Calculated properties

| formula | space group | case | experimental value | method | result |
|---|---|---|---|---|---|
| HfWO₅ | Pmn2₁ | at p = 10 GPa | - | RPBE | calculated band-gap energy 0.73 eV |
| delta-Pd₂Al₃ | - | - | - | PET-OMAD-S (machine-learned potential) | cell volume per atom 15.8 A^3/atom |
| ordered Cd₀.₅Zn₀.₅Se | P4̄m2 | - | Cd0.5Zn0.5Se (alloy, F-43m): band gap 2.1 eV (experimental value quoted from Adachi's 2009 compilation) | PBEsol | calculated smallest direct gap 0.720 eV |
| zinc-blende BP | F-43m | - | volume 11.68 Å³/atom (diffraction) | PBEsol+D3 | cell volume per atom 11.7 A^3/atom |
| Cd₃ZnS₂Se₂ | Pm | (001) plane strained biaxially by +1.2% | - | SevenNet-0 (machine-learned potential) | cell volume per atom 26.8 A^3/atom |
| Ga₃PAs₂ | I4̄m2 | - | - | GFN1-xTB (tight binding) | bulk modulus 60 GPa |
| TiW | Cmmm | ε_[010] = +1.5%, uniaxial | - | PBEsol | mean density of states in a window of roughly ±0.2 eV centred on E_F 1.325 states/eV per atom; ⟨v_F⟩ 4.183 10⁵ m/s; ΔE vs. the undeformed cell 2.491 meV per atom; uniaxial stress (tension positive) 3.312 GPa |
| ordered Mg₀.₅Zn₀.₅O | Pmn2₁ | ε_[010] = +1%, uniaxial | - | PBE | cell volume per atom 12.8 A^3/atom |